α-Si3N4 (P31c), -1.5% biaxial strain in the (11-20) plane | PBEsol | energy relative to the unstrained structure: 6.893 meV/atom | average in-plane normal stress (+ tensile, − compressive): -6.977 GPa
HfSn3O8 (Pmmm) | PBEsol | cell parameter a: 3.546 angstrom | b lattice parameter: 5.070 angstrom | lattice parameter c: 7.250 angstrom | mass density: 8.441 g/cm3 | mean NN distance: 2.182 angstrom | distance from oxygen to the closest atom in its first coordination shell: 2.181 angstrom
ScBiAl2O6 (P4/mmm), on the lattice of LuBiAl2O6 | PBEsol (remark: doubtful) | mh* (harmonic average over directions): 1.019 mₑ
Co2FeSi (Fm-3m) | r2SCAN | average Fermi velocity: 9.250 10⁵ m/s | maximum local spin moment: 3.089 μB; vs measured: ordered moment = 2.6 μB (L2_1 full Heusler, for Fe, 300 K, XMCD at L2)
YIn2N3 (P-3m1) | revPBE | elastic Debye temperature θD: 464.5 K
B2 ZrRu, at 4 GPa | WC | average volume per atom: 16.6 Å³/atom; vs measured: ZrRu (Pm-3m) at ambient pressure: volume = 17.16 Å³/atom (diffraction)
Ta3VO10 (Pm) | MACE-MPA-0 (machine-learned potential) | average volume per atom: 13.8 Å³/atom
InB7N8 (Imm2) | vdW-DF | mh* (harmonic average over directions): 0.841 mₑ
rock-salt InN (Fm-3m), -0.75% uniaxial strain along [001] | LDA | energy relative to the unstrained structure: 0.516 meV/atom | σ (uniaxial, tension positive): -1.749 GPa
CdHgSSe (P3m1) | LDA | ΔHf: -0.46 eV/atom
rock-salt ZnO (Fm-3m) | r2SCAN | calculated direct band gap: 2.916 eV; vs measured: ZnO (wurtzite, P63mc): band gap = 3.4 eV (300 K)
PdNiGe2 (Pmn21), +0.5% uniaxial strain along [100] | PBEsol | N(E) within ~0.2 eV of EF: 0.264 states/eV per atom | energy relative to the unstrained structure: 0.009 meV/atom | σ (uniaxial, tension positive): 0.179 GPa
Zr2S3Se (P3m1) | HSE06@PBE | calculated E_gap: 1.28 eV
Zn2SiO4 phase II, +1.2% uniaxial strain along [001] | PBE | energy relative to the unstrained structure: 0.472 meV/atom | σ (uniaxial, tension positive): 1.032 GPa
Mg3Cd3S5Se (P3m1) | PBE | ΔHf: -1.00 eV/atom
Ga4PAs3 (Amm2), +2.4% uniaxial strain along [100] | GFN1-xTB (tight binding) | average volume per atom: 23.9 Å³/atom
TiMo3Al2C2 (P3m1), +1% uniaxial strain along [0001] | PBEsol | cell parameter a: 2.991 angstrom | lattice parameter c: 13.55 angstrom | mass density: 6.541 g/cm3 | mean NN distance: 2.262 angstrom | distance from molybdenum to the closest atom in its first coordination shell: 2.099 angstrom | maximum first-shell Mo–neighbour separation r_max: 2.104 angstrom
Ca2MoFeSi2 (P-4m2) | r2SCAN+rVV10 | N(E) within ~0.2 eV of EF: 0.473 states/eV per atom | electron spin polarization in an energy window around EF: 40.33 % | maximum local spin moment: 2.582 μB
NiCu7 (Fm-3m) | PBEsol | average volume per atom: 11.2 Å³/atom
Pb2CoZnO4 (P4/mmm) | PBEsol | calculated E_gap: 0.00 eV
MgTiO3 (P4mm) | WC (remark: doubtful: it includes the strain energy of another functional's geometry) | ΔHf: -2.89 eV/atom; vs measured: MgTiO3 (R-3): formation enthalpy = -1576.2 kJ/mol
Au3Ge (Fm-3m), at 15 GPa | MACE-MPA-0 (machine-learned potential) | average volume per atom: 16.7 Å³/atom
NbMoV2Se8 (Pmmm) | r2SCAN (remark: doubtful: it includes the strain energy of another functional's geometry) | ΔHf: -0.62 eV/atom
Zr4CP4 (I4/mmm) | LAK (remark: doubtful: the k-points may have missed a band edge, or a crossing of bands) | calculated E_gap: 0.38 eV